Calculated properties

Crystal, Symmetry, System, Functional, Remark, Result, expt.
La2SH4, R-3m, -, DFT-PBEsol, -, bulk modulus B0 79 GPa, -
tetragonal NiAu4Ag, P4/mmm, [100]–[001] shear strain: +4.5%, DFT-PBEsol, -, lowest zone-centre optic mode frequency (negative when imaginary) 46.86 cm^-1, -
SnGeSe4, Cmmm, -, vdW-DF3-opt2, -, calculated bandgap 0.00 eV, -
rhombohedral Sb2Se2Te, R3m, -, r2SCAN+D3(BJ), -, V/N 28.8 Å^3/atom, volume 28.79 Å³/atom (diffraction)
SiGeC2, P-4m2, -, GLLB-SC, -, calculated bandgap 2.57 eV, -
orthorhombic LaGaOTe2, Pca2_1, -, DFT-HSE06, -, V/N 25.4 Å^3/atom, -
triclinic ordered AlClI0.5Br1.5, P1, -, rVV10, -, bulk modulus B0 20 GPa, -
rhombohedral GeSnO3, R-3c, -, DSH, -, calculated minimum direct energy gap 4.002 eV, -
Pb2GeSn, P3m1, -, DFT-r2SCAN, without LO-TO splitting, ω_max(Γ) 175 cm^-1, -
B2Al2P3As, P3m1, -, LDA (VWN), -, average electron effective mass 0.28 m_e, -
NaIO3, R3m, -, DFT-PBEsol, -, calculated bandgap 1.88 eV, -
monoclinic BiSb3S6, Pm, -, rVV10, -, formation energy -0.40 eV per atom, -
monoclinic TaWMo4, C2/m, -, DFT-PBEsol, -, density of electronic states g(E) within roughly 0.4 eV on either side of the Fermi level 0.501 states/eV per atom; highest Γ-point phonon frequency of the simulation cell 278.1 cm^-1, -
SrO, P63/mmc, started as P63/mmc, DFT (LDA), -, V/N 19.4 Å^3/atom, SrO (Fm-3m): volume 17.18 Å³/atom (diffraction)
B3 BeS, -, "(110) in-plane biaxial strain of +1.5%, no out-of-plane cell relaxation", DFT-r2SCAN, -, average nearest-neighbor distance ⟨dNN⟩ 2.124 Å; shortest S nearest-neighbour distance 2.124 Å; longest S bond length in the first coordination shell 2.138 Å, -
TeO2, Fdd2, -, DFT-PBEsol, doubtful: it relaxed to a cell whose proportions differ from the given one's by over 8%; without LO-TO splitting, ω_max(Γ) 702 cm^-1, "TeO2 (alpha-TeO2 tetragonal, P41212): highest zone-centre phonon 784 cm⁻¹ (single crystal, polarized Raman)"
cubic MgO2, -, -, MACE-MPA-0 (machine-learned potential), without LO-TO splitting, ω_max(Γ) 764 cm^-1, -
BaZnAsH, P3m1, -, DSH, -, calculated bandgap 1.94 eV, -
orthorhombic ordered Al0.5Ga0.5P0.5As0.25Sb0.25, Pmm2, -, DFT-HSE06, -, lowest zone-centre optic mode frequency (negative when imaginary) 74.65 cm^-1, -
tetragonal La2ZnO2, I4/mmm, -, DFT-HSE06, -, density of electronic states g(E) within roughly 0.2 eV on either side of the Fermi level 0.356 states/eV per atom; GH 23.14 GPa; VRH Young's modulus 61.27 GPa; elastic constant C11 115.8 GPa; elastic constant C12 43.48 GPa; elastic constant C13 32.06 GPa, -
orthorhombic Al3PSb2, Imm2, -, AM05, -, formation energy -0.19 eV per atom, -
monoclinic ordered In0.5Ga0.5At3, C2, -, rVV10, -, formation energy -0.45 eV per atom, -
tetragonal ScZrNi2, P4/mmm, -, HISS+SOC, -, V/N 16.2 Å^3/atom, -
CdAgCl3, P-31m, -, DFT-PBEsol, without LO-TO splitting, ω_max(Γ) 252 cm^-1, -
monoclinic Ca2PbI6, C2/m, -, revTPSS, -, calculated bandgap 3.14 eV, -
monoclinic Cd3Hg3Se2TeS3, Cm, -, DFT (LDA), doubtful: it includes the strain energy of another functional's geometry, formation energy -0.35 eV per atom, -
rhombohedral BaNiCu2, R-3m, -, mBEEF, -, V/N 20.8 Å^3/atom, -
Ba2CdTe2F2, P-4m2, -, DFT-HSE06, without LO-TO splitting, ω_max(Γ) 251 cm^-1, -
Sc3AlN, Cmmm, -, DFT-r2SCAN, -, formation energy -1.14 eV per atom, -
hexagonal SrIn5, P6/mmm, [11-20]–[0001] shear strain: +3.38%, DFT-r2SCAN, without LO-TO splitting, ω_max(Γ) 127 cm^-1, -
3R-MoSe2, R3m, [0001] axis strained uniaxially by -2.4%, rev-vdW-DF2, without LO-TO splitting, ω_max(Γ) 341 cm^-1, "MoSe2 (bilayer, P63/mmc): highest zone-centre phonon 354 cm⁻¹ (few layers, 2 layers, 4 K, near-resonant Raman)"
OsGe, P213, -, DFT-HSE06, -, lowest zone-centre optic mode frequency (negative when imaginary) 108.7 cm^-1, -